| Crystal | Space group | Functional | Result | experiment |
|---|---|---|---|---|
| ScRuGe | P-62m, #189 | r²SCAN | resistivity at 300 K (a) 1100 μΩ cm; resistivity at 300 K (c) 27 μΩ cm | - |
| SrZnBi2 | I4/mmm | PBEsol+SOC | resistivity at 300 K (a) 100 μΩ cm; resistivity at 300 K (c) 360 μΩ cm | - |
| Sc<sub>2</sub>MgRh<sub>3</sub> | P4/mmm, #123 | r²SCAN | resistivity at 300 K (a) 5.7 μΩ cm; resistivity at 300 K (c) 4.0 μΩ cm | - |
| Hf | P6<sub>3</sub>/mmc, #194 | PBEsol+SOC | resistivity at 300 K (a) 43 μΩ cm; resistivity at 300 K (c) 73 μΩ cm | Hf (hexagonal, P63/mmc): resistivity 32 μΩ cm (single crystal, in the basal plane, 273 K), resistivity 32.7 μΩ cm (single crystal, along c, 273 K) |
| V<sub>4</sub>AlC<sub>3</sub> MAX phase | - | r²SCAN | resistivity at 300 K (a) 28 μΩ cm; resistivity at 300 K (c) 100 μΩ cm | - |
| Pr3Ni4Ge4 | Immm | r²SCAN | resistivity at 300 K (a) 38 μΩ cm; resistivity at 300 K (b) 52 μΩ cm; resistivity at 300 K (c) 89 μΩ cm | - |
| Y<sub>2</sub>Ru | I4/mcm, #140 | r²SCAN | resistivity at 300 K (a) 46 μΩ cm; resistivity at 300 K (c) 34 μΩ cm | - |
| MnRhAs | P-62m, #189 | GGA-PBEsol | resistivity at 300 K (a) 160 μΩ cm; resistivity at 300 K (c) 170 μΩ cm | - |
| Sr<sub>2</sub>MgAu<sub>4</sub>Al<sub>3</sub> | P-4m2, #115 | PBEsol+SOC | resistivity at 300 K (a) 33 μΩ cm; resistivity at 300 K (c) 81 μΩ cm | - |
| HfNi<sub>4</sub>As<sub>2</sub> | P4<sub>2</sub>/mnm, #136 | r²SCAN | resistivity at 300 K (a) 59 μΩ cm; resistivity at 300 K (c) 35 μΩ cm | - |
| CaMgPd | Pnma, #62 | r²SCAN | resistivity at 300 K (a) 9.8 μΩ cm; resistivity at 300 K (b) 8.5 μΩ cm; resistivity at 300 K (c) 12 μΩ cm | - |
| Sc<sub>3</sub>Cu<sub>4</sub>Si<sub>4</sub> | Immm, #71 | r²SCAN | resistivity at 300 K (a) 12 μΩ cm; resistivity at 300 K (b) 16 μΩ cm; resistivity at 300 K (c) 29 μΩ cm | - |
| Hf<sub>3</sub>Rh<sub>2</sub>In<sub>3</sub> | P-62m, #189 | PBEsol+SOC | resistivity at 300 K (a) 57 μΩ cm; resistivity at 300 K (c) 16 μΩ cm | - |
| HfZr<sub>2</sub>N | Cmc2<sub>1</sub>, #36 | r²SCAN | resistivity at 300 K (a) 39 μΩ cm; resistivity at 300 K (b) 140 μΩ cm; resistivity at 300 K (c) 64 μΩ cm | - |
| Sc2RuAg | P4/mmm | r²SCAN | resistivity at 300 K (a) 18 μΩ cm; resistivity at 300 K (c) 7.0 μΩ cm | - |
| α-Pt<sub>2</sub>Si | - | PBEsol+SOC | resistivity at 300 K (a) 5.7 μΩ cm; resistivity at 300 K (c) 4.7 μΩ cm | Pt2Si (I4/mmm): resistivity 35.2 μΩ cm (film, 295 K, four-point probe) |
| Mg4In2N | I41/amd | r²SCAN | resistivity at 300 K (a) 8.3 μΩ cm; resistivity at 300 K (c) 67 μΩ cm | - |
| Sc<sub>3</sub>P<sub>2</sub>Te | P6<sub>3</sub>/mmc, #194 | r²SCAN | resistivity at 300 K (a) 12 μΩ cm; resistivity at 300 K (c) 650 μΩ cm | - |
| La<sub>3</sub>Sn<sub>7</sub> | Cmmm, #65 | PBEsol+SOC | resistivity at 300 K (a) 40 μΩ cm; resistivity at 300 K (b) 79 μΩ cm; resistivity at 300 K (c) 60 μΩ cm | - |
| Sc5SiS4 | I4/m | r²SCAN | resistivity at 300 K (a) 24 μΩ cm; resistivity at 300 K (c) 19 μΩ cm | - |
| MnCu<sub>4</sub>In | P6<sub>3</sub>mc, #186 | GGA-PBEsol | resistivity at 300 K (a) 16 μΩ cm; resistivity at 300 K (c) 26 μΩ cm | - |
| NdRhSi<sub>3</sub> | I4mm, #107 | r²SCAN | resistivity at 300 K (a) 28 μΩ cm; resistivity at 300 K (c) 35 μΩ cm | - |
| VMnPd<sub>6</sub> | P4/mmm, #123 | GGA-PBEsol | resistivity at 300 K (a) 21 μΩ cm; resistivity at 300 K (c) 69 μΩ cm | - |
| TbAl<sub>2</sub>Si<sub>2</sub> | P-3m1, #164 | r²SCAN | resistivity at 300 K (a) 11 μΩ cm; resistivity at 300 K (c) 110 μΩ cm | - |
| ScAu<sub>2</sub> | I4/mmm, #139 | PBEsol+SOC | resistivity at 300 K (a) 10 μΩ cm; resistivity at 300 K (c) 15 μΩ cm | - |
| Pt<sub>5</sub>ZnAs | P4/mmm, #123 | r²SCAN | resistivity at 300 K (a) 25 μΩ cm; resistivity at 300 K (c) 24 μΩ cm | - |
| CaRhIn | Pnma, #62 | r²SCAN | resistivity at 300 K (a) 22 μΩ cm; resistivity at 300 K (b) 15 μΩ cm; resistivity at 300 K (c) 19 μΩ cm | - |
| Ba<sub>2</sub>Zn | I4/mmm, #139 | r²SCAN | resistivity at 300 K (a) 42 μΩ cm; resistivity at 300 K (c) 54 μΩ cm | - |
| LaIrAs | I4<sub>1</sub>md, #109 | r²SCAN | resistivity at 300 K (a) 110 μΩ cm; resistivity at 300 K (c) 120 μΩ cm | - |
| NbCu<sub>2</sub> | P6/mmm, #191 | r²SCAN | resistivity at 300 K (a) 34 μΩ cm; resistivity at 300 K (c) 3.9 μΩ cm | - |
| CaGaSn | P6<sub>3</sub>/mmc, #194 | r²SCAN | resistivity at 300 K (a) 52 μΩ cm; resistivity at 300 K (c) 35 μΩ cm | - |
| ThRuSi<sub>3</sub> | I4mm, #107 | r²SCAN | resistivity at 300 K (a) 31 μΩ cm; resistivity at 300 K (c) 23 μΩ cm | - |